First-principles data

We ran PBE on HfPtS2Se2 [C2/m] and found that its calculated E_gap is 0.00 eV. When LaCu2Sn2 [P4/nmm] is calculated with r2SCAN, the calculated E_gap is 0.00 eV. When ZnO [P42/mnm] is calculated with HSE06@PBE, the calculated E_gap is 2.48 eV. Experiment gives ZnO (hexagonal, P63mc) a band gap of 3.3 eV. When K2TaVS6 [P4/mmm] is calculated with LDA, the calculated E_gap is 0.00 eV. We ran GW (G₀W₀@PBE) on rock-salt CsCl [Fm-3m] and found that its calculated E_gap is 7.63 eV. Experimentally, CsCl (Pm-3m) has a band gap of 8.1 eV. We ran revTPSS on Au2PdIn [Pmmm] and found that its calculated E_gap is 0.00 eV. When AuTeI [P21/c] is calculated with HSE06@PBE, the calculated E_gap is 1.49 eV. Experimentally, it has an optical gap of 0.9 eV (approximate value, spectral reflectance). When CdHgS2 [P3m1] is calculated with HSE06@PBE, the calculated E_gap is 1.11 eV. We ran PBE0 on HfZr2TiO8 [P2/m] ((001)-plane biaxial strain: +1%) and found that its calculated E_gap is 4.68 eV. We ran r2SCAN+rVV10 on W4S3Te5 [P3m1] and found that its calculated E_gap is 0.15 eV. When SrCo2P2 [I4/mmm] (+1.6% strain along [001], no Poisson relaxation) is calculated with LDA, the calculated E_gap is 0.00 eV. When Ge2SiN4 [Pm] is calculated with HSE06@PBE, the calculated E_gap is 4.39 eV. When NbAg2 [I4/mmm] (at 9 GPa) is calculated with r2SCAN+SOC, the calculated E_gap is 0.00 eV. We ran PBE on Pd2NiSi6 [P-3m1] (fixed Co2NiSi6 cell) and found that its calculated E_gap is 0.00 eV. We ran PBE0@PBE on hexagonal LaCl3 [P63/m] (at 4 GPa) and found that its calculated E_gap is 7.57 eV. As measured, LaCl3 (P63/m) at ambient pressure has an optical gap of 6.53 eV (10 K, luminescence excitation spectrum). We ran PBE+D3(BJ) on NbCl4 [C2/m] (under 0.5 GPa) and found that its calculated E_gap is 0.95 eV.